Relaxed structures from a DFT study of interstitial Mn in HfSiO4 (I41/amd)

They can include metastable forms and reference structures, such as a clean host or a free molecule. Learned potentials proposed many of the starting structures, and made any amorphous part.

A periodic cell (Hf42MnO168Si42, charge +2, atomic moments summing to 4.7 μB), relaxed in r2SCAN:
253
Lattice="-13.1625 0 5.9708 -6.5812 -13.1625 0 3.2906 3.2906 14.927" pbc="T T T"
O -4.507 -8.22 0.338
Si -3.291 -4.918 0.742
O -6.662 -10.244 1.13
O -6.839 -12.674 1.187
O -9.866 -12.73 1.82
O -3.287 -6.13 1.825
O -3.296 -3.703 1.823
Si -6.729 -11.389 2.248
Si -6.583 -4.915 2.246
Hf -3.34 -1.64 2.25
O -5.364 -8.22 2.648
O -1.222 -1.694 2.627
O -7.798 -8.216 2.658
O -5.382 -1.633 2.66
O -11.953 -11.521 3.313
O -7.798 -4.923 3.326
O -5.365 -4.925 3.324
O -7.838 -11.416 3.388
Hf -9.906 -11.503 3.744
Si -6.577 -8.22 3.733
Hf -9.87 -4.942 3.733
Hf -3.294 -4.922 3.735
Si -6.598 -1.644 3.737
O -9.886 -9.442 4.144
O -9.877 -7.009 4.147
O -3.294 -6.996 4.146
O -3.291 -2.851 4.14
O -3.277 -0.422 4.139
O -9.894 -2.858 4.163
O -13.149 -9.454 4.806
O -6.548 -9.454 4.798
O -13.163 -7.028 4.805
O -6.58 -7.011 4.818
O -6.579 -2.858 4.818
O -6.595 -0.429 4.819
O -0.021 -0.406 4.775
Hf -13.129 -11.516 5.209
Si -9.874 -8.228 5.225
Hf -13.166 -4.99 5.202
Hf -6.576 -4.938 5.229
Si -9.854 -1.644 5.233
Si -3.272 -1.638 5.222
Hf -6.606 -11.51 5.261
O -11.083 -11.525 5.641
O -15.196 -11.418 5.567
O -11.096 -4.945 5.645
O -8.656 -4.946 5.64
O -4.504 -4.929 5.638
O -2.073 -4.926 5.634
O -8.657 -11.523 5.661
O -17.674 -11.578 5.807
O -15.236 -8.222 6.298
O -11.089 -8.234 6.307
O -8.652 -8.24 6.298
O -4.512 -8.211 6.31
O -8.648 -1.698 6.33
O -11.096 -1.601 6.322
O -4.489 -1.637 6.298
O -2.054 -1.644 6.295
Si -9.872 -11.527 6.732
Si -16.304 -11.39 6.707
Hf -13.16 -8.244 6.72
Hf -6.582 -8.218 6.721
Si -9.872 -4.98 6.71
Si -3.287 -4.932 6.718
Hf -13.34 -1.801 6.659
Hf -6.53 -1.652 6.707
O -13.163 -10.313 7.132
O -6.576 -10.306 7.127
O -13.163 -6.176 7.124
O -6.583 -6.15 7.132
O -13.167 -3.761 7.125
O -6.574 -3.717 7.134
O -6.589 0.421 7.136
O 0.011 0.433 7.123
Mn -11.516 0.108 7.459
O -9.877 -10.31 7.803
O -16.372 -10.246 7.827
O -9.871 -6.179 7.8
O -3.29 -6.148 7.8
O -9.868 -3.762 7.802
O -3.283 -3.715 7.796
O -3.288 0.418 7.802
O -9.613 0.487 7.767
Si -13.143 -11.524 8.216
Hf -16.449 -8.173 8.216
Hf -9.874 -8.249 8.209
Hf -3.294 -8.218 8.213
Si -13.163 -4.979 8.216
Si -6.577 -4.936 8.213
Hf -3.259 -1.65 8.215
Si 0.003 1.644 8.214
Hf -9.693 -1.801 8.268
O -14.379 -8.221 8.626
O -11.947 -8.238 8.624
O -7.798 -8.232 8.62
O -5.365 -8.224 8.626
O -7.725 -1.676 8.64
O -11.938 -1.599 8.604
O -5.322 -1.643 8.621
O -1.195 -1.643 8.616
O -18.522 -11.579 9.119
O -14.349 -11.5 9.317
O -11.931 -11.525 9.292
O -14.379 -4.942 9.288
O -11.938 -4.946 9.281
O -7.8 -4.931 9.288
O -5.363 -4.937 9.293
O -1.215 1.641 9.288
O 1.217 1.647 9.293
Hf -16.381 -11.466 9.741
Si -13.162 -8.228 9.705
Si -6.584 -8.226 9.702
Hf -9.866 -4.99 9.722
Hf -3.288 -4.931 9.701
Si -13.179 -1.643 9.694
Si -6.506 -1.648 9.725
Si 0.018 -1.643 9.699
Hf -3.286 1.636 9.708
O -9.874 -9.455 10.117
O -16.461 -9.427 10.13
O -9.876 -7.028 10.118
O -3.274 -7.007 10.127
O -9.832 -2.872 10.119
O -3.277 -2.861 10.117
O -9.852 -0.44 10.069
O -3.273 -0.431 10.119
O -13.164 -9.441 10.788
O -6.583 -9.441 10.784
O -13.161 -7.008 10.781
O -6.587 -7.011 10.783
O -13.139 -2.857 10.764
O -6.548 -2.863 10.792
O -6.554 -0.423 10.784
O 0.014 -0.428 10.779
Hf -13.14 -11.51 11.209
Si -16.459 -8.204 11.205
Si -9.883 -8.244 11.198
Si -3.277 -8.225 11.2
Hf -13.163 -4.942 11.196
Hf -6.575 -4.937 11.199
Si -9.858 -1.631 11.191
Si -3.28 -1.646 11.199
Hf -0.008 1.647 11.19
O -17.667 -11.52 11.563
O -15.245 -11.51 11.608
O -11.083 -4.937 11.599
O -8.655 -4.947 11.606
O -4.504 -4.927 11.607
O -2.069 -4.922 11.604
O -4.505 1.645 11.609
O -2.076 1.648 11.609
O 2.067 1.662 11.616
O -11.086 -1.632 12.249
O -15.241 -8.214 12.279
O -11.098 -8.231 12.276
O -8.667 -8.229 12.275
O -4.504 -8.222 12.277
O -8.645 -1.627 12.267
O -4.498 -1.64 12.278
O -2.067 -1.644 12.279
Si -16.472 -11.512 12.685
Hf -13.168 -8.223 12.688
Hf -6.609 -8.218 12.676
Si -9.871 -4.934 12.687
Si -3.285 -4.913 12.679
Hf -13.151 -1.651 12.686
Hf -6.568 -1.643 12.696
Hf -0.003 -1.648 12.683
Si -3.293 1.65 12.689
O -13.172 -10.299 13.104
O -6.606 -10.293 13.1
O -13.163 -6.148 13.096
O -6.582 -6.147 13.098
O -13.155 -3.718 13.092
O -6.586 -3.715 13.1
O -6.589 0.434 13.103
O -0.03 0.429 13.091
O -16.475 -10.296 13.761
O -9.887 -10.296 13.765
O -9.878 -6.149 13.766
O -3.284 -6.136 13.754
O -9.871 -3.711 13.757
O -3.287 -3.705 13.769
O -9.889 0.433 13.759
O -3.299 0.435 13.769
Hf -3.366 -8.175 14.142
Hf -9.884 -8.223 14.176
Si -13.16 -4.933 14.178
Si -6.584 -4.93 14.18
Hf -9.862 -1.643 14.177
Hf -3.288 -1.627 14.181
Si -6.598 1.648 14.184
Si -0.073 1.646 14.159
O -14.385 -8.228 14.592
O -11.952 -8.226 14.595
O -7.816 -8.226 14.59
O -5.397 -8.204 14.567
O -11.934 -1.643 14.582
O -7.795 -1.638 14.594
O -5.363 -1.637 14.597
O -1.215 -1.636 14.593
O 1.146 1.619 15.244
O -14.375 -4.933 15.258
O -11.945 -4.933 15.259
O -7.798 -4.933 15.26
O -5.366 -4.921 15.259
O -7.812 1.648 15.267
O -5.386 1.65 15.269
O -1.258 1.655 15.263
Si -13.17 -8.227 15.667
Si -6.604 -8.221 15.667
Hf -9.871 -4.934 15.667
Hf -3.295 -4.88 15.667
Si -6.58 -1.639 15.676
Hf -9.88 1.649 15.675
Hf -3.321 1.653 15.671
O -16.44 -9.442 16.096
O -9.876 -9.444 16.079
O -9.869 -7.006 16.078
O -9.869 -2.858 16.079
O -3.291 -2.839 16.091
O -9.869 -0.422 16.088
O -3.296 -0.412 16.092
O -13.153 -2.859 16.749
O -13.176 -9.439 16.76
O -13.171 -7.016 16.756
O -6.583 -7.009 16.75
O -6.581 -2.855 16.758
O -6.587 -0.424 16.762
Si -9.873 -8.225 17.148
Hf -13.164 -4.928 17.159
Hf -6.584 -4.929 17.163
Si -9.87 -1.645 17.16
Hf -6.591 1.642 17.168
O -11.093 -4.95 17.579
O -8.656 -4.938 17.571
O -4.527 1.647 17.59
O -8.656 1.658 17.603
O -11.088 -8.232 18.221
O -11.086 -1.656 18.244
O -8.659 -1.647 18.25
O -15.242 -8.232 18.291
Hf -13.14 -8.219 18.621
Si -9.871 -4.952 18.649
Si -9.882 1.659 18.663
O -13.196 -6.165 19.085
O -13.161 -3.721 19.066
O -6.559 2.884 19.109
O -9.91 0.418 19.734
O -9.89 2.85 19.784
Si -13.167 -4.931 20.149
O -11.942 -1.635 20.563

A periodic cell (Hf42MnO168Si42, charge +4, atomic moments summing to 2.9 μB), relaxed in r2SCAN:
253
Lattice="-13.1625 0 5.9708 -6.5812 -13.1625 0 3.2906 3.2906 14.927" pbc="T T T"
O -4.506 -8.263 0.346
Si -3.286 -4.92 0.743
O -6.732 -10.286 1.101
O -6.748 -12.773 1.196
O -9.842 -12.737 1.825
O -3.286 -6.137 1.823
O -3.292 -3.704 1.826
Si -6.752 -11.411 2.215
Si -6.584 -4.918 2.251
Hf -3.361 -1.649 2.263
O -5.365 -8.263 2.641
O -1.188 -1.673 2.614
O -7.796 -8.235 2.66
O -5.392 -1.632 2.668
O -11.937 -11.531 3.313
O -7.799 -4.921 3.335
O -5.365 -4.929 3.327
O -7.773 -11.456 3.409
Hf -9.906 -11.504 3.742
Si -6.574 -8.242 3.735
Hf -9.872 -4.94 3.747
Hf -3.291 -4.923 3.738
Si -6.613 -1.647 3.738
O -9.878 -9.451 4.145
O -9.875 -7.011 4.149
O -3.302 -7.003 4.134
O -3.283 -2.845 4.134
O -3.263 -0.42 4.138
O -9.962 -2.821 4.212
O -13.16 -9.469 4.805
O -6.526 -9.495 4.783
O -13.167 -7.043 4.805
O -6.579 -7.032 4.818
O -6.586 -2.856 4.825
O -6.61 -0.429 4.819
O -0.011 -0.356 4.79
Hf -13.134 -11.52 5.21
Si -9.872 -8.232 5.224
Hf -13.162 -5.011 5.192
Hf -6.575 -4.944 5.226
Si -9.858 -1.574 5.228
Si -3.256 -1.637 5.222
Hf -6.665 -11.499 5.367
O -15.264 -11.461 5.545
O -11.104 -11.535 5.64
O -11.099 -4.954 5.645
O -8.659 -4.936 5.643
O -4.501 -4.929 5.635
O -2.069 -4.92 5.625
O -8.689 -11.518 5.668
O -17.787 -11.746 6.1
O -15.24 -8.241 6.295
O -11.089 -8.239 6.303
O -8.647 -8.25 6.296
O -4.52 -8.209 6.309
O -8.682 -1.675 6.345
O -4.478 -1.633 6.291
O -2.031 -1.645 6.287
O -11.144 -1.376 6.335
Hf -13.401 -1.822 6.611
Si -9.905 -11.531 6.744
Si -16.285 -11.413 6.739
Hf -13.16 -8.246 6.717
Hf -6.581 -8.199 6.734
Si -9.876 -4.978 6.712
Si -3.282 -4.93 6.715
Hf -6.508 -1.661 6.698
O -13.186 -10.327 7.126
O -13.168 -6.171 7.117
O -6.584 -6.144 7.129
O -13.13 -3.739 7.14
O -6.572 -3.713 7.133
O -6.615 0.415 7.131
O -6.599 -10.302 7.155
O -0.005 0.439 7.154
Mn -11.518 0.129 7.464
O -9.894 -10.313 7.806
O -9.865 -6.172 7.804
O -3.287 -6.147 7.796
O -9.902 -3.738 7.786
O -3.279 -3.713 7.792
O -9.707 0.389 7.761
O -3.296 0.413 7.806
O -16.304 -10.288 7.854
Si -13.14 -11.534 8.214
Hf -9.874 -8.253 8.207
Hf -16.445 -8.171 8.21
Hf -3.295 -8.214 8.205
Si -13.155 -4.978 8.215
Si -6.576 -4.931 8.216
Hf -3.243 -1.654 8.221
Si -0.009 1.649 8.249
Hf -9.629 -1.822 8.32
O -14.383 -8.224 8.62
O -11.952 -8.242 8.614
O -7.797 -8.225 8.619
O -5.364 -8.217 8.63
O -7.694 -1.679 8.648
O -5.305 -1.64 8.615
O -1.185 -1.648 8.618
O -11.888 -1.377 8.593
O -18.412 -11.745 8.827
O -14.359 -11.546 9.307
O -11.937 -11.527 9.292
O -11.932 -4.955 9.279
O -14.374 -4.934 9.282
O -7.804 -4.916 9.283
O -5.362 -4.941 9.294
O -1.227 1.643 9.31
O 1.21 1.654 9.307
Si -13.164 -8.231 9.698
Si -6.585 -8.223 9.704
Hf -9.864 -5.008 9.73
Hf -3.284 -4.931 9.697
Si -13.174 -1.573 9.7
Si -6.469 -1.648 9.737
Si 0.025 -1.64 9.705
Hf -3.29 1.631 9.718
Hf -16.335 -11.462 9.79
O -9.874 -9.46 10.112
O -16.477 -9.436 10.132
O -9.875 -7.036 10.113
O -3.245 -7.007 10.129
O -9.833 -2.87 10.13
O -3.272 -2.863 10.118
O -9.807 -0.438 10.094
O -3.269 -0.436 10.125
O -13.07 -2.821 10.716
O -13.176 -9.451 10.775
O -6.587 -9.438 10.787
O -13.162 -7.008 10.771
O -6.593 -7.009 10.786
O -6.53 -2.864 10.798
O -6.539 -0.423 10.791
O 0.017 -0.428 10.785
Si -9.887 -8.252 11.192
Si -16.469 -8.203 11.203
Si -3.252 -8.225 11.198
Hf -13.156 -4.938 11.18
Hf -6.568 -4.936 11.203
Si -3.274 -1.651 11.204
Si -9.843 -1.631 11.214
Hf -6.546 1.646 11.223
Hf -0.017 1.643 11.201
O -17.688 -11.523 11.531
O -15.255 -11.499 11.62
O -8.651 -4.953 11.604
O -11.078 -4.939 11.595
O -4.497 -4.932 11.609
O -2.061 -4.922 11.6
O -4.508 1.641 11.61
O -2.082 1.645 11.618
O 2.059 1.651 11.609
O -15.247 -8.218 12.267
O -11.102 -8.235 12.264
O -8.672 -8.233 12.273
O -4.498 -8.213 12.263
O -2.062 -1.653 12.285
O -11.078 -1.62 12.257
O -8.633 -1.638 12.285
O -4.49 -1.647 12.287
Si -16.501 -11.511 12.684
Hf -13.172 -8.219 12.667
Hf -6.629 -8.221 12.662
Si -9.867 -4.935 12.687
Si -3.276 -4.914 12.676
Hf -13.132 -1.655 12.703
Hf -0.001 -1.654 12.688
Hf -6.558 -1.649 12.712
Si -3.298 1.646 12.695
O -13.172 -10.299 13.098
O -6.62 -10.295 13.101
O -6.571 -6.16 13.107
O -13.163 -6.143 13.081
O -13.151 -3.713 13.068
O -6.583 -3.722 13.104
O -6.591 0.435 13.101
O -0.044 0.424 13.096
O -3.269 -6.147 13.747
O -16.507 -10.294 13.755
O -9.897 -10.3 13.769
O -9.875 -6.149 13.764
O -9.865 -3.711 13.756
O -3.278 -3.717 13.779
O -9.911 0.434 13.754
O -3.304 0.433 13.776
Hf -3.415 -8.17 14.092
Hf -9.887 -8.224 14.165
Si -13.157 -4.927 14.162
Si -6.581 -4.937 14.182
Hf -9.851 -1.646 14.19
Hf -3.284 -1.63 14.185
Si -6.606 1.649 14.18
Si -0.109 1.644 14.155
O -5.391 -8.251 14.576
O -14.385 -8.226 14.567
O -11.947 -8.221 14.57
O -7.814 -8.229 14.589
O -11.928 -1.646 14.585
O -7.788 -1.631 14.609
O -5.358 -1.635 14.609
O -1.21 -1.645 14.596
O -14.37 -4.921 15.247
O -11.944 -4.922 15.247
O 1.117 1.616 15.242
O -7.793 -4.939 15.266
O -5.362 -4.926 15.261
O -7.821 1.646 15.262
O -5.398 1.644 15.271
O -1.275 1.656 15.274
Si -13.167 -8.224 15.626
Si -6.611 -8.23 15.669
Hf -9.87 -4.935 15.662
Hf -3.303 -4.877 15.671
Si -6.574 -1.637 15.69
Hf -9.889 1.648 15.67
Hf -3.338 1.647 15.671
O -16.421 -9.442 16.098
O -9.872 -9.45 16.077
O -9.855 -7.01 16.071
O -9.865 -2.862 16.082
O -3.287 -2.848 16.101
O -9.865 -0.422 16.092
O -3.295 -0.416 16.097
O -13.165 -9.434 16.724
O -13.156 -7.013 16.723
O -6.563 -7.023 16.756
O -13.147 -2.857 16.754
O -6.574 -2.853 16.77
O -6.584 -0.422 16.785
Si -9.844 -8.228 17.135
Hf -13.165 -4.91 17.14
Hf -6.586 -4.925 17.165
Si -9.868 -1.648 17.162
Hf -6.608 1.636 17.153
O -11.101 -4.967 17.578
O -8.657 -4.95 17.575
O -4.547 1.643 17.6
O -8.661 1.67 17.597
O -11.06 -8.227 18.211
O -11.082 -1.664 18.248
O -15.226 -8.237 18.32
O -8.658 -1.653 18.254
Hf -13.085 -8.209 18.51
Si -9.877 -4.966 18.645
Si -9.892 1.659 18.646
O -13.221 -6.209 19.1
O -13.161 -3.743 19.066
O -6.569 2.933 19.092
O -9.902 0.418 19.727
O -9.933 2.851 19.765
Si -13.171 -4.954 20.146
O -11.933 -1.627 20.569

A periodic cell (Hf42MnO168Si42, charge +1, atomic moments summing to 3.8 μB), relaxed in r2SCAN:
253
Lattice="-13.1625 0 5.9708 -6.5812 -13.1625 0 3.2906 3.2906 14.927" pbc="T T T"
O -4.5 -8.239 0.326
Si -3.296 -4.938 0.747
O -6.567 -12.734 1.158
O -6.561 -10.305 1.161
O -9.862 -12.741 1.827
O -3.293 -6.158 1.821
O -3.294 -3.724 1.829
Si -6.567 -11.52 2.24
Si -6.587 -4.952 2.245
Hf -3.29 -1.652 2.241
O -1.217 -1.638 2.645
O -7.787 -8.233 2.656
O -5.358 -8.229 2.653
O -5.368 -1.658 2.657
O -7.785 -11.518 3.318
O -7.804 -4.945 3.323
O -5.37 -4.943 3.321
O -11.92 -11.586 3.36
Hf -9.846 -11.528 3.743
Si -6.572 -8.226 3.735
Hf -9.877 -4.95 3.738
Hf -3.302 -4.939 3.729
Si -6.585 -1.654 3.736
O -9.874 -9.449 4.144
O -9.861 -7.017 4.149
O -3.302 -7.011 4.136
O -9.872 -2.873 4.149
O -3.288 -2.867 4.148
O -3.287 -0.435 4.144
O -13.158 -9.456 4.787
O -6.579 -9.442 4.813
O -13.202 -7.015 4.797
O -6.584 -7.011 4.814
O -6.587 -2.867 4.817
O -6.596 -0.433 4.812
O -0.001 -0.423 4.81
Hf -13.143 -11.525 5.236
Hf -6.572 -11.509 5.225
Si -9.877 -8.234 5.226
Hf -13.17 -4.933 5.225
Hf -6.591 -4.937 5.228
Si -9.87 -1.66 5.235
Si -3.295 -1.649 5.225
O -17.65 -11.517 5.633
O -15.227 -11.515 5.622
O -8.649 -11.517 5.64
O -2.082 -4.958 5.639
O -11.096 -4.95 5.64
O -8.665 -4.941 5.642
O -4.518 -4.936 5.633
O -11.08 -11.516 5.652
O -15.232 -8.241 6.295
O -11.098 -8.229 6.3
O -8.665 -8.233 6.309
O -4.518 -8.223 6.3
O -11.089 -1.657 6.308
O -8.656 -1.661 6.313
O -4.513 -1.644 6.304
O -2.081 -1.635 6.305
Si -16.435 -11.52 6.718
Si -9.862 -11.516 6.725
Hf -13.164 -8.226 6.71
Hf -6.597 -8.223 6.715
Si -9.882 -4.943 6.722
Si -3.305 -4.936 6.713
Hf -13.163 -1.645 6.716
Hf -6.585 -1.649 6.721
O -13.161 -10.298 7.127
O -6.582 -10.29 7.129
O -13.168 -6.155 7.126
O -6.599 -6.153 7.133
O -13.166 -3.721 7.13
O -6.595 -3.721 7.133
O -6.58 0.432 7.13
O 0.002 0.443 7.131
O -16.437 -10.303 7.794
O -9.868 -10.299 7.803
O -9.882 -6.157 7.805
O -3.308 -6.15 7.797
O -9.884 -3.727 7.804
O -3.304 -3.719 7.792
O -9.857 0.424 7.792
O -3.285 0.43 7.803
Si -13.159 -11.514 8.21
Si -6.581 -11.502 8.211
Hf -16.451 -8.229 8.207
Hf -9.88 -8.228 8.215
Hf -3.335 -8.222 8.196
Si -13.168 -4.939 8.207
Si -6.605 -4.936 8.21
Hf -9.873 -1.652 8.212
Hf -3.298 -1.643 8.21
O -14.381 -8.216 8.624
O -11.951 -8.218 8.626
O -7.814 -8.223 8.63
O -5.383 -8.22 8.623
O -11.945 -1.637 8.618
O -7.801 -1.646 8.625
O -5.37 -1.648 8.623
O -1.223 -1.636 8.623
O -18.516 -11.518 9.291
O -14.374 -11.514 9.291
O -11.944 -11.512 9.29
O -14.384 -4.942 9.29
O -11.956 -4.942 9.295
O -7.817 -4.938 9.296
O -5.39 -4.936 9.291
O -1.216 1.658 9.289
O 1.217 1.662 9.289
Hf -16.448 -11.521 9.701
Si -13.166 -8.216 9.704
Si -6.597 -8.221 9.704
Hf -9.884 -4.937 9.71
Hf -3.337 -4.93 9.703
Si -13.163 -1.635 9.693
Si -6.586 -1.648 9.704
Si -0.008 -1.619 9.701
Hf -3.288 1.64 9.702
O -16.457 -9.444 10.111
O -9.887 -9.447 10.124
O -9.892 -7.01 10.13
O -3.291 -7.002 10.115
O -9.875 -2.868 10.124
O -3.302 -2.863 10.116
O -9.876 -0.432 10.114
O -3.296 -0.432 10.116
O -13.165 -9.434 10.786
O -6.582 -9.436 10.784
O -13.164 -7.009 10.804
O -6.589 -7.008 10.786
O -13.162 -2.854 10.763
O -6.596 -2.865 10.783
O -6.582 -0.432 10.783
O 0.001 -0.406 10.78
Si -16.467 -8.225 11.186
Si -9.886 -8.231 11.199
Si -3.284 -8.216 11.196
Hf -13.176 -4.916 11.177
Hf -6.599 -4.936 11.199
Si -9.876 -1.645 11.197
Si -3.299 -1.647 11.196
Hf -6.581 1.635 11.191
Hf 0.004 1.656 11.194
O -17.667 -11.513 11.605
O -15.235 -11.512 11.605
O -8.67 -4.972 11.625
O -11.111 -4.923 11.636
O -4.524 -4.943 11.61
O -2.098 -4.929 11.617
O -4.509 1.628 11.607
O -2.072 1.629 11.603
O 2.073 1.663 11.612
O -15.247 -8.215 12.261
O -11.085 -8.236 12.304
O -8.655 -8.242 12.275
O -4.496 -8.224 12.276
O -4.515 -1.655 12.275
O -11.092 -1.647 12.279
O -8.659 -1.632 12.275
O -2.083 -1.645 12.278
Si -16.452 -11.508 12.683
Hf -13.186 -8.246 12.666
Hf -6.552 -8.23 12.68
Si -9.885 -4.944 12.705
Si -3.314 -4.942 12.696
Hf -13.173 -1.615 12.674
Hf -6.585 -1.648 12.688
Hf -0.012 -1.614 12.698
Si -3.289 1.604 12.677
O -13.262 -3.688 13.044
O -13.166 -10.309 13.092
O -6.579 -10.298 13.101
O -6.565 -6.161 13.103
O -6.57 -3.726 13.099
O -6.58 0.423 13.098
O -0.005 0.438 13.102
O -13.145 -6.147 13.182
O -16.462 -10.29 13.761
O -9.857 -10.343 13.757
O -9.915 -6.165 13.804
O -3.287 -6.161 13.766
O -9.818 -3.708 13.765
O -3.293 -3.726 13.769
O -9.873 0.441 13.764
O -3.295 0.402 13.768
Hf -9.78 -8.322 14.147
Hf -3.278 -8.229 14.186
Si -6.53 -4.942 14.175
Si -13.255 -4.844 14.161
Hf -3.298 -1.663 14.182
Hf -9.876 -1.614 14.177
Si -6.581 1.636 14.178
Si -0.001 1.651 14.184
O -11.977 -8.379 14.635
O -14.425 -8.284 14.56
O -7.755 -8.259 14.573
O -5.34 -8.226 14.598
O -5.369 -1.659 14.596
O -11.954 -1.641 14.592
O -7.802 -1.647 14.593
O -1.221 -1.646 14.593
O -12.013 -4.66 15.224
O -14.429 -4.902 15.275
O -7.726 -4.943 15.268
O -5.323 -4.945 15.257
O -7.798 1.646 15.257
O -5.366 1.64 15.261
O -1.219 1.639 15.262
O 1.215 1.648 15.261
Mn -11.518 -6.555 15.501
Si -13.275 -8.352 15.673
Si -6.553 -8.235 15.677
Hf -3.274 -4.944 15.677
Hf -9.736 -4.801 15.684
Si -6.586 -1.662 15.672
Hf -3.291 1.603 15.676
Hf -9.874 1.667 15.672
O -9.836 -9.48 16.073
O -16.451 -9.431 16.087
O -9.672 -7.05 16.124
O -3.287 -2.874 16.09
O -9.875 -2.785 16.086
O -9.878 -0.382 16.09
O -3.297 -0.447 16.09
O -13.216 -7.042 16.69
O -13.23 -9.493 16.794
O -6.576 -7.018 16.755
O -6.581 -2.874 16.756
O -13.201 -2.818 16.781
O -6.588 -0.447 16.754
Si -9.804 -8.295 17.182
Hf -6.551 -4.943 17.174
Hf -13.233 -4.848 17.194
Si -9.878 -1.586 17.177
Hf -6.588 1.599 17.181
O -11.094 -4.973 17.534
O -8.642 -4.879 17.592
O -8.655 1.644 17.585
O -4.509 1.634 17.579
O -15.225 -8.216 18.244
O -11.082 -8.231 18.19
O -11.1 -1.618 18.247
O -8.663 -1.623 18.254
Si -9.886 -4.941 18.644
Hf -13.159 -8.25 18.679
Si -9.874 1.65 18.662
O -13.161 -6.148 19.041
O -13.167 -3.721 19.069
O -6.57 2.851 19.09
O -9.879 0.433 19.742
O -9.864 2.866 19.741
Si -13.157 -4.949 20.146
O -11.953 -1.644 20.563

A periodic cell (Hf16MnO64Si16, charge +1, atomic moments summing to 3.8 μB), relaxed in r2SCAN with forces of up to 0.27 eV/Å left:
97
Lattice="6.5812 -6.5812 5.9708 6.5812 6.5812 5.9708 -6.5812 -6.5812 5.9708" pbc="T T T"
O -1.223 -1.653 2.624
O 1.205 -1.655 2.657
Si -0.023 -1.655 3.729
Hf 3.277 1.606 3.724
O 3.269 -2.843 4.124
O 3.295 -0.434 4.142
O -0.024 -2.873 4.806
O -0.026 -0.443 4.812
Hf -0.018 -4.953 5.226
Si 3.286 -1.643 5.222
O -2.051 -4.958 5.641
O -4.453 -4.936 5.636
O 2.06 -4.908 5.63
O 2.056 1.641 5.643
O 4.491 1.64 5.635
O 4.504 -4.825 5.681
O 4.499 -1.659 6.304
O 2.066 -1.645 6.283
Si -3.254 -4.949 6.723
Si 3.252 -4.904 6.734
Hf 0.005 -1.654 6.698
Hf 6.572 -1.647 6.726
Si 3.276 1.639 6.717
Hf 6.646 4.883 6.752
O 0.002 -6.162 7.131
O 6.552 -6.169 7.097
O -0.025 -3.724 7.135
O 6.558 0.414 7.134
O 6.552 2.845 7.137
O 6.628 -3.72 7.151
O -3.285 -6.167 7.794
O 3.271 -6.163 7.764
O -3.271 -3.732 7.794
O 3.26 -3.715 7.824
O 3.272 0.423 7.797
O 3.302 2.862 7.793
Hf -3.29 -8.228 8.206
Hf 3.266 -8.236 8.237
Si 6.571 -4.962 8.204
Si -0.008 -4.946 8.211
Hf 3.306 -1.649 8.205
Si 6.536 1.627 8.207
O -1.227 -8.227 8.629
O 1.207 -8.217 8.642
O 1.243 -1.739 8.56
O 5.358 -1.657 8.624
O 7.781 -1.659 8.61
O -1.219 -1.608 8.722
O 7.787 -4.989 9.284
O -1.224 -4.945 9.291
O 1.209 -4.949 9.29
O 5.349 -4.95 9.276
O 5.333 1.623 9.288
O 7.745 1.65 9.284
Si -0.012 -8.204 9.706
Hf 3.281 -4.941 9.713
Si 0.102 -1.739 9.684
Si 6.573 -1.66 9.704
Hf 3.288 1.634 9.701
Hf 9.764 1.721 9.659
O 3.3 -9.448 10.121
O 3.297 -7.021 10.115
O 3.286 -2.876 10.129
O 9.809 -2.91 10.089
O 9.636 -0.476 10.146
O 3.276 -0.443 10.116
O -0.006 -9.403 10.796
O -0.021 -7 10.788
O 0.028 -2.902 10.799
O 6.577 -2.88 10.777
O 0.289 -0.492 10.752
O 6.582 -0.446 10.784
Mn 11.524 -0.04 10.762
Hf 0.109 -11.414 11.22
Si 3.296 -8.233 11.201
Hf -0.011 -4.964 11.201
Hf 6.568 -4.948 11.193
Si 9.731 -1.76 11.201
Si 3.29 -1.657 11.197
O 2.062 -4.965 11.616
O 4.498 -4.96 11.613
O 11.055 -1.649 12.194
O 2.072 -8.23 12.274
O 4.501 -8.234 12.3
O 2.094 -1.682 12.304
O 8.602 -1.738 12.33
O 4.503 -1.647 12.276
Si 3.281 -4.959 12.688
Hf 6.542 -1.659 12.701
O 6.585 -6.171 13.121
O 6.533 -3.729 13.108
O 3.281 -6.161 13.792
O 3.269 -3.726 13.757
Hf 3.25 -8.26 14.152
Si 6.569 -4.941 14.185
O 5.341 -4.961 15.277
O 7.795 -4.887 15.253
